In3NO3 (R-3m)
functional: HISS
theoretical Eg (direct): 2.134 eV

cooperite (PtS)
functional: SCAN+rVV10
theoretical Eg (direct): 0.908 eV
lab value: optical gap = 1.4 eV (at an unstated temperature, by diffuse reflectance)

Mg2BeS3 (Cc)
functional: optB86b-vdW
theoretical Eg (direct): 3.602 eV

AlBN2 (Pm), (100) plane strained biaxially by +3.6%
functional: DD-PBE0
theoretical Eg (direct): 4.915 eV

3R-LaCuO2, (0001) plane strained biaxially by +2.4%
functional: SCAN+rVV10
theoretical Eg (direct): 2.629 eV

BaAl2S4 (I422)
functional: DD-r²SCANH
theoretical Eg (direct): 5.648 eV
lab value: BaAl2S4 (cubic, Pa-3): band gap = 4.1 eV

NaAg3ZrS4 (P-43m)
functional: PBEsol
theoretical Eg (direct): 1.745 eV

Ba2CaWO6 (Fm-3m)
functional: HSEsol
theoretical Eg (direct): 4.353 eV
lab value: Ba2CaWO6 (I4/m): band gap = 3.6 eV (powder, diffuse reflectance)

HfSnS4 (P3m1), +4.5% uniaxial deformation along [1-100], cell otherwise fixed
functional: HSE06+D3
theoretical Eg (direct): 2.701 eV
E_strain: 18.26 meV/atom
σ (uniaxial, tension positive): 5.494 GPa

TaNiGa (F-43m)
functional: B1WC
theoretical Eg (direct): 0.743 eV

3R-MoSe2, uniaxial [11-20] strain of -3%
functional: AK13
theoretical Eg (direct): 1.657 eV
lab value: unstrained MoSe2 (2H, P63/mmc): smallest direct gap = 1.69 eV (single crystal, 77 K, A exciton series limit, E perpendicular to c, exciton absorption series)

Mg3Zn2O5 (C2/m)
functional: HSE06
theoretical Eg (direct): 4.820 eV

RbLiTa2O6 (Pmm2), with the lattice vectors of KLiTa2O6
functional: PBEsol
theoretical Eg (direct): 2.270 eV

Sn2GeSi (P-6m2)
functional: TM
remark: doubtful: the gap is so narrow that the bands may be crossed or inverted
theoretical Eg (direct): 0.108 eV

In3GaAl2N6 (P3m1), +2.4% (0001) biaxial strain, out-of-plane dimension fixed
functional: PBEsol
theoretical Eg (direct): 0.447 eV

CuInTe2 (I-42d)
functional: HSE06
theoretical Eg (direct): 0.976 eV
lab value: band gap = 0.95 eV (chalcopyrite, 298 K)